Calculated properties

Q: What does r2SCAN give for perovskite KTO (under biaxial strain of -2% in the (110) plane)?
A: The computed band-gap energy is 2.6 eV.
In the lab, unstrained KTaO3 (Pm-3m) shows a band gap of 3.5 eV (powder, diffuse reflectance).

Q: What does HSE06 give for α-NbO2 (I41/a) (at 3 GPa) (remark: without LO-TO splitting)?
A: The highest phonon wavenumber at q = 0 (without LO–TO splitting) is 847 cm-1.

Q: What does HSE06 give for In<sub>2</sub>NbVO<sub>8</sub> (P2)?
A: The computed band-gap energy is 3.5 eV.

Q: What does WC give for LaZrPd<sub>6</sub> (P4/mmm)?
A: The electronic DOS in a window of about ±0.2 eV centered on the Fermi energy is 0.183 states/eV per atom.

Task: estimate the LDA result for ZrTi5Fe4Cu2 (I4/mmm).
Answer: electronic DOS in a window of about ±0.4 eV centered on the Fermi energy 0.918 states/eV per atom

Task: estimate the optB88-vdW result for Pd<sub>2</sub>CuSn (P4/mmm).
Answer: single-crystal elastic constant C13 124.1 GPa, single-crystal elastic constant C33 181.1 GPa, single-crystal elastic constant C44 50.63 GPa, ν<sub>H</sub> 0.366, v<sub>L</sub> (polycrystal) 4.341 km s⁻¹ and transverse sound velocity v<sub>t</sub> of the polycrystalline aggregate 1.996 km s⁻¹

Task: estimate the HSE06 result for Y<sub>5</sub>AgIn<sub>4</sub> (P4/mmm).
Answer: electronic DOS in a window of about ±0.2 eV centered on the Fermi energy 0.348 states/eV per atom

Task: estimate the SevenNet-l3i5 (machine-learned potential) result for Li<sub>2</sub>CdSiS<sub>2</sub>Se<sub>2</sub> (Pm).
Answer: transverse sound velocity v<sub>t</sub> of the polycrystalline aggregate 2.085 km s⁻¹ and Debye temperature derived from elastic moduli 244.8 K

Q: What does r2SCAN give for Ca<sub>8</sub>Ni<sub>3</sub>Pt (Pm)?
A: The calculated density is 3.263 g cm⁻³, the mean NN distance is 2.747 Å, the unit-cell parameter a is 5.969 Å, the unit-cell parameter b is 4.047 Å, the lattice parameter c is 14.57 Å and the conventional-cell β is 90.05 degrees.

Q: What does PBEsol give for Ca4Ag3Ge (R-3m) (-0.8% uniaxial strain along [11-20])?
A: The atomic volume is 24 Å³/atom.

Q: What does TM give for Ru<sub>3</sub>Ga<sub>2</sub>B<sub>2</sub> (Cmmm) (constrained to the Ru<sub>3</sub>Al<sub>2</sub>B<sub>2</sub> lattice)?
A: The electronic DOS in a window of about ±0.2 eV centered on the Fermi energy is 0.465 states/eV per atom.

Q: What does SCAN give for Ge<sub>3</sub>Sn<sub>4</sub> (P-3m1) (remark: doubtful: it includes the strain energy of another functional's geometry)?
A: The E<sub>form</sub> is 0.2 eV/atom.

Task: estimate the HISS result for CdPb<sub>4</sub>Se<sub>3</sub>Te<sub>2</sub> (Cm).
Answer: atomic volume 30 Å³/atom

Task: estimate the HSE06 result for PbFe<sub>2</sub>ZrO<sub>6</sub> (R32).
Answer: largest single-site spin moment (m<sub>max</sub>) 4.003 μ_B

Q: What does r2SCAN+D3(BJ) give for C<sub>18</sub>H<sub>8</sub>N<sub>4</sub>O<sub>2</sub> (C2/m) (-2% uniaxial deformation along [100])?
A: The computed band-gap energy is 1.7 eV.

Q: What does TM give for Ba3Sr2CaPd3Ag3 (C2)?
A: The computed band-gap energy is 0.0 eV.